## Cu2Al3 (P-3m1, trigonal), +2% uniaxial strain along [11-20]
DFT (PBEsol) results
atomic volume: 15 Å3/atom

## CaGeO3 perovskite (Pnma, orthorhombic), -1.5% biaxial strain in the (100) plane
HSE06 hybrid DFT results
calculated band-gap energy: 4.2 eV

## ZnO
HSE12s results
atomic volume: 12 Å3/atom
experimental value: volume = 11.90 Å³/atom (293 K, diffraction)

## Si2Se3 (R-3m, rhombohedral), on the lattice of Ge2Se3
r2SCAN+rVV10 results
remark: without LO-TO splitting
ω_max(Γ): 380 cm^-1

## MgHfAsP (P2/m)
DFT-LDA results
electronic density of states near the Fermi level (within about 0.4 eV): 0.191 states/eV per atom
energy relative to the composition-weighted average of MgHfAs2 and MgHfP2 in their R-3m forms: 10.49 meV atom⁻¹

## WIr2Si2 (P-3m1, trigonal)
r2SCAN+rVV10 results
atomic volume: 15 Å3/atom

## Ar (Pm-3n), at 6 GPa
DFT-LDA results
atomic volume: 23 Å3/atom

## La2NiRhGe6 (Amm2, orthorhombic)
HSE06 hybrid DFT results
electronic density of states near the Fermi level (within about 0.4 eV): 0.264 states/eV per atom
G_VRH: 52.02 GPa
VRH Young's modulus: 133.8 GPa
maximum zone-centre vibrational frequency of the computational cell: 263.0 cm^-1
polycrystalline Poisson's ratio ν (Hill average): 0.286
longitudinal wave speed c_L in a polycrystal: 4.781 km s⁻¹

## Ga2MoWO8F2 (P-4m2), -0.8% uniaxial strain along [100]
r2SCAN meta-GGA results
lowest Γ-point phonon frequency excluding acoustic modes (imaginary reported as negative): -86.03 cm^-1

## Zn5S2Te3 (I-4m2, tetragonal)
PET-OMAD-S (machine-learned potential) results
atomic volume: 24 Å3/atom

## Al2PBi (I-42d, tetragonal)
r2SCAN meta-GGA results
harmonic average of the effective mass of holes over crystal directions: 0.253 m0

## Sr3Bi2Se4Te2 (R-3m, rhombohedral)
rVV10 results
lowest Γ-point phonon frequency excluding acoustic modes (imaginary reported as negative): 22.53 cm^-1

## CaCu2SiS4 (I-42m)
HSE06 hybrid DFT results
remark: doubtful: it includes the strain energy of another functional's geometry
heat of formation: -1.0 eV/atom

## BaMgBiF (P4/nmm)
PET-MAD-S 1.6 (machine-learned potential) results
G_VRH: 21.74 GPa
VRH Young's modulus: 54.59 GPa
C11: 78.88 GPa
C12: 13.17 GPa
C13: 27.13 GPa
C33: 46.62 GPa

## BiSc3Te6 (R3m, rhombohedral)
HSE06 hybrid DFT results
calculated band-gap energy: 0.8 eV

## SrIrGe2 (R-3m, rhombohedral), +0.75% biaxial strain in the (0001) plane
DFT-LDA results
atomic volume: 20 Å3/atom

## Nb (Fddd, orthorhombic), +1.5% biaxial strain in the (010) plane, other dimensions held
r2SCAN meta-GGA results
lowest Γ-point phonon frequency excluding acoustic modes (imaginary reported as negative): 33.65 cm^-1

## LaLuIr4B4N2 (Cmmm)
r2SCAN-L results
atomic volume: 13 Å3/atom

## stannite Cu2ZnSiTe4 (I-42m)
HSE06 hybrid DFT results
atomic volume: 27 Å3/atom

## Zr2TiSe3Te3 (P3m1, trigonal)
DFT-LDA results
heat of formation: -1.1 eV/atom

## Mg4AgAl (I422, tetragonal)
PET-OMAD-S (machine-learned potential) results
heat of formation: -0.1 eV/atom

## Sc2PbSnO6 (R3, rhombohedral), +3% biaxial strain in the (0001) plane
DD-r2SCANH results
calculated band-gap energy: 4.0 eV

## B2 PdAl, +2.4% biaxial strain in the (001) plane
r2SCAN meta-GGA results
remark: doubtful: the k-mesh, or the interpolation on it, may be too coarse
atomic volume: 14 Å3/atom

## Mg4Nb2Pd3Au3 (I4/mmm, tetragonal)
HSE06 hybrid DFT results
electronic density of states near the Fermi level (within about 0.4 eV): 0.422 states/eV per atom

## SrCu2SiSSe3 (P1)
DFT-LDA results
calculated band-gap energy: 1.2 eV

## SrCa3S4 (P4/mmm, tetragonal)
DD-r2SCANH results
calculated band-gap energy: 4.2 eV

## Zr2Zn3Ge (Pmm2, orthorhombic)
r2SCAN meta-GGA results
atomic volume: 17 Å3/atom

## Zn2SnSiN4 (I-4, tetragonal)
HSE06 hybrid DFT results
calculated band-gap energy: 2.8 eV

## PbSc2RuO6 (R3, rhombohedral), +2% biaxial strain in the (0001) plane
SevenNet-l3i5 (machine-learned potential) results
lowest Γ-point phonon frequency excluding acoustic modes (imaginary reported as negative): 78.72 cm^-1

## K2AuCoO4 (Pm, monoclinic)
LDA+U results
magnetic moment: 0.0 Bohr magnetons per atom

## Ca3La2 (R-3m), at 2 GPa
r2SCAN meta-GGA results
ΔV/V_0: -8.268 %

## BaMg2O3 (P-3m1, trigonal)
RPA@r2SCAN results
heat of formation: -2.6 eV/atom